Simulation summary

[rev-vdW-DF2] mercury monobromide (P63mc, no. 186): formation energy from the elements = -0.23 eV/atom; vs experimental value: Hg2Br2 (I4/mmm): formation enthalpy = -204.2 kJ/mol (single crystal, 298 K)
[optB88-vdW] ReSSe (R3m, no. 160) (remark: without LO-TO splitting): highest-frequency Γ mode without LO–TO splitting = 350 cm⁻¹
[DFT (LDA)] PbHfCSn (Pmm2, no. 25), constrained to the PbVCSn lattice: calculated bandgap = 0.00 eV
[DFT-PBE] wurtzite cadmium(II) telluride (P63mc, no. 186), wurtzite-type initial configuration: cell parameter a = 4.675 Å, c = 7.665 Å, ρ_calc = 5.494 g/cm^3, average nearest-neighbor distance = 2.865 Å, minimum distance from Cd to any other atom = 2.865 Å; vs experimental value: a = 4.57, c = 7.47 Å (wurtzite, 298 K), density = 5.9 g/cm³ (wurtzite, 300 K)
[DFT-PBEsol] Sc5TiN6 (P-3m1): cell parameter a = 3.118 Å, c = 15.33 Å, ρ_calc = 4.586 g/cm^3, average nearest-neighbor distance = 2.191 Å
[rev-vdW-DF2] CuFeSeTe (Pmm2, no. 25), constrained to the MnFeSeTe lattice: calculated bandgap = 0.00 eV
[HSE06@PBE] pyrite-type tin(IV) oxide (Pa-3, no. 205), under 8 GPa: calculated bandgap = 2.61 eV; vs experimental value: SnO2 (P42/mnm): band gap = 3.6 eV (n-type)
[r²SCAN+rVV10] hexagonal diamond elemental silicon: polycrystalline longitudinal sound velocity = 9.021 km/s, S-wave velocity of the polycrystalline material = 5.401 km/s, elastic Debye temperature θD = 655.2 K; vs experimental value: Si (Fd-3m): transverse speed of sound = 5.35 km/s (298 K, isotropic average from elastic moduli); Si (cubic, Fd-3m): longitudinal speed of sound = 8.98 km/s (0 K), Debye temperature = 645 K (single crystal)
[DFT-HSE06] vanadium(IV) sulfide, ultrathin sheet, isotropic in-plane strain of +1%: highest spin moment of any atom = 1.067 μB
[PET-OMAD-S (machine-learned potential)] K10N3I (P-6m2, no. 187): mean atomic volume = 36.0 Å³ per atom
[PET-OMAD-S (machine-learned potential)] kesterite copper zinc tin selenide (I-4, no. 82): mean atomic volume = 22.6 Å³ per atom; vs experimental value: Cu2ZnSnSe4 (I-42m): volume = 22.93 Å³/atom (diffraction)
[optB88-vdW] TiMoS4 (P-6m2): formation energy from the elements = -1.38 eV/atom
[DFT-PBE] Pd2FeCo (Pmm2, no. 25), constrained to the Mn2FeCo lattice: total magnetic moment per atom = 1.21 μB/atom
[PET-OMat-S (machine-learned potential)] TaNbCN (P3m1): C44 = 119.0 GPa
[PET-OMat-S (machine-learned potential)] NdCoB2 (Pmn21, no. 31): frequency of the lowest Γ-point optical mode (negative values denote imaginary frequencies) = 33.69 cm⁻¹
[DFT (LDA)] BaSrCoNiO5 (Pmmm, no. 47): total magnetic moment per atom = 0.41 μB/atom